Simulation summary

[rVV10] HfPdS4 [P2/m, monoclinic] (remark: without LO-TO splitting): highest Γ-point phonon frequency = 327 cm-1
[r2SCAN meta-GGA] corundum-type Ga2O3, +2.4% biaxial strain in the (0001) plane (remark: without LO-TO splitting): highest Γ-point phonon frequency = 666 cm-1 [experimental value: Ga2O3 (corundum, R-3c): highest zone-centre phonon = 686.7 cm⁻¹ (film, Raman scattering)]
[MACE-MPA-0 (machine-learned potential)] LiRu2CuO6 [R32, rhombohedral] (remark: without LO-TO splitting): highest Γ-point phonon frequency = 627 cm-1
[MACE-MPA-0 (machine-learned potential)] TaHfC [P3m1, trigonal] (remark: without LO-TO splitting): highest Γ-point phonon frequency = 474 cm-1
[DFT (PBE)] HgZn3S3Se [P3m1, trigonal] (remark: without LO-TO splitting): highest Γ-point phonon frequency = 317 cm-1
[CHGNet 0.3.0 (machine-learned potential)] HfMoZrNbO8 [P2, monoclinic] (remark: without LO-TO splitting): highest Γ-point phonon frequency = 727 cm-1
[r2SCAN meta-GGA] VS2, sheet, +1% biaxial strain in its plane (remark: without LO-TO splitting): highest Γ-point phonon frequency = 436 cm-1
[PET-OMAD-S (machine-learned potential)] Hf2GeSiO8 [Pmmm, orthorhombic] (remark: without LO-TO splitting): highest Γ-point phonon frequency = 904 cm-1